First-principles data

1. KAg$_{2}$TaSe$_{4}$ (space group Ama2, orthorhombic): r2SCAN+rVV10 volume 29.1 Å³ per atom
2. NaAgZr2F11 (space group P-1): DFT-r2SCAN volume 14.9 Å³ per atom; vs measured: volume 14.99 Å³/atom (diffraction)